1. HfTi₂TaSi₈ [Pm, No. 6], neutral Hf_Ti center (site 2 of 2), 24-atom supercell: DFT-PBEsol DOS near EF (about ±0.4 eV) 0.350 states/eV per atom
2. SnSb2S2Te2 [R-3m], Ag substituting for Sn, 14.3% Ag: DFT-r2SCAN DOS near EF (about ±0.4 eV) 0.312 states/eV per atom
3. TiNiCu [I4mm, No. 107], Pd_Ni center, 1 in every 9 substituted: DFT (LDA) DOS near EF (about ±0.4 eV) 0.510 states/eV per atom
4. WC-type NbN [P6̄m2, No. 187]: DFT-PBEsol DOS near EF (about ±0.4 eV) 0.134 states/eV per atom
5. Rh₂Co₃CuNi₂ [Fmm2, No. 42]: DFT-PBE DOS near EF (about ±0.4 eV) 1.232 states/eV per atom, spin polarisation near the Fermi level -49.73 %, maximum site-projected spin moment 1.890 Bohr magnetons, mixing enthalpy with respect to Pmm2 RhCo₂Ni and Pmm2 RhCu₂Ni 43.45 meV per atom
6. CsMn2P2 [I4/mmm]: MS2 DOS near EF (about ±0.4 eV) 0.492 states/eV per atom, spin polarisation near the Fermi level -54.05 %, maximum site-projected spin moment 2.008 Bohr magnetons [measured: ordered moment = 2.94 μB (for Mn, 3.5 K, neutron powder diffraction)]
7. LaAgAl₃ [I4mm, No. 107]: DFT-r2SCAN DOS near EF (about ±0.4 eV) 0.281 states/eV per atom
8. ordered Hf₀.₅Zr₀.₂₅Ti₀.₂₅N [P2/m, No. 10], O_N center (next to 3 Hf, 2 Ti and 1 Zr), O doping level: 12.5%: DFT-PBE DOS near EF (about ±0.4 eV) 0.336 states/eV per atom
9. TiIrSi₂ [Pmc2₁, No. 26]: DFT-PBEsol DOS near EF (about ±0.4 eV) 0.558 states/eV per atom
10. B2 NiAl [Pm-3m]: DFT-PBE DOS near EF (about ±0.4 eV) 0.443 states/eV per atom, highest phonon frequency at q = 0 for the cell used in the calculation 344.1 cm⁻¹
11. delafossite PdCoO₂ [R3̄m, No. 166], Cu_Pd center, Cu doping level: 14.3%: LAK DOS near EF (about ±0.4 eV) 0.189 states/eV per atom
12. ordered Hf₀.₅Zr₀.₅ [P6̄m2, No. 187], neutral V_Hf center, 36-atom supercell: DFT (LDA) DOS near EF (about ±0.4 eV) 1.073 states/eV per atom
13. HfWO₄ [P1̄, No. 2]: DFT-r2SCAN DOS near EF (about ±0.4 eV) 0.457 states/eV per atom
14. Rh: optB86b-vdW DOS near EF (about ±0.4 eV) 1.405 states/eV per atom, free-carrier plasma energy averaged over all directions 10.09 eV, ρ0λ averaged over transport directions 3.221 10⁻¹⁶ Ω m² [measured: plasma energy = 4.16 eV (from infrared Drude fit, optical); Rh (Fm-3m): product of resistivity and mean free path = 4.5 10⁻¹⁶ Ω m² (film, by Fuchs' model, Fuchs-Sondheimer fit of resistivity against thickness)]
15. NbMoAl₆ [P4/mmm, No. 123], Si_Al center (next to 8 Al and 4 Mo), 1 in every 24 substituted: DFT-r2SCAN DOS near EF (about ±0.4 eV) 0.335 states/eV per atom
16. ordered NbS₀.₅Se₁.₅ [P3m1, No. 156], neutral V_Nb center (next to 3 S and 3 Se), 24-atom supercell: PBE+D3(BJ) (remark: doubtful) DOS near EF (about ±0.4 eV) 0.614 states/eV per atom
17. ordered Hf₀.₂₅Zr₀.₇₅N [P3̄m1, No. 164], Ti_Zr center (site 1 of 3), Ti doping level: 16.7%: AM05 DOS near EF (about ±0.4 eV) 0.274 states/eV per atom
18. Al2B3N2P3 [Cm]: DFT-PBEsol DOS near EF (about ±0.4 eV) 0.125 states/eV per atom
19. rock-salt HfN [Fm3̄m, No. 225], neutral V_Hf center, 32-atom supercell: DFT (LDA) DOS near EF (about ±0.4 eV) 0.285 states/eV per atom
20. CaPd₂Ge₂ [I4/mmm, No. 139]: DFT-PBEsol DOS near EF (about ±0.4 eV) 0.530 states/eV per atom
21. PtPdSi₂ [P2₁/m, No. 11], As_Si center (site 1 of 2), biaxially strained by -3% in the ordered crystal's own (010) plane, 1 out of 16: DFT-PBEsol DOS near EF (about ±0.4 eV) 0.249 states/eV per atom
22. In3GaAl2As2Sb4 [C2]: DFT (LDA) DOS near EF (about ±0.4 eV) 0.392 states/eV per atom
23. PbSiGe₂ [P3m1, No. 156], neutral V_Ge center (next to 4 Ge), 32-atom supercell: DFT-PBE (remark: doubtful) DOS near EF (about ±0.4 eV) 0.252 states/eV per atom
24. ε-TiO, Pb_Ti center (6-fold site), Pb doping level: 11.1%: GFN1-xTB (tight binding) DOS near EF (about ±0.4 eV) 1.355 states/eV per atom
25. PdAu [Pm-3m]: DFT-PBE (remark: doubtful) DOS near EF (about ±0.4 eV) 0.629 states/eV per atom, ΔE_mix vs. Im3̄m Au and Im3̄m Pd -101.8 meV per atom
26. AgSnSe2 [R-3m], neutral Sn vacancy, 28-atom cell: DFT-PBE DOS near EF (about ±0.4 eV) 0.368 states/eV per atom
27. ordered Hf₀.₅Zr₀.₅N [C2/m, No. 12], C_N center (next to 2 Hf and 4 Zr), C doping level: 6.25%: DFT-PBEsol DOS near EF (about ±0.4 eV) 0.311 states/eV per atom
28. PtNi₂Si₃ [P4̄m2, No. 115]: DFT-PBEsol DOS near EF (about ±0.4 eV) 0.440 states/eV per atom
29. WMo2ReS8 [Pmm2], neutral Re-on-Mo antisite (site 1 of 2), 24-atom cell: PBE+D3(BJ) DOS near EF (about ±0.4 eV) 0.225 states/eV per atom
30. WGeSi [I4mm, No. 107]: DFT-PBE DOS near EF (about ±0.4 eV) 0.209 states/eV per atom
31. Sn₂SiGe₃ [P3m1, No. 156], neutral V_Ge center (next to 1 Ge and 3 Si), 24-atom supercell: DFT-r2SCAN DOS near EF (about ±0.4 eV) 0.236 states/eV per atom
32. Ag₄PdCuSn₂ [Pm, No. 6], Au_Pd center, 1 in every 4 substituted: DFT-PBEsol DOS near EF (about ±0.4 eV) 0.298 states/eV per atom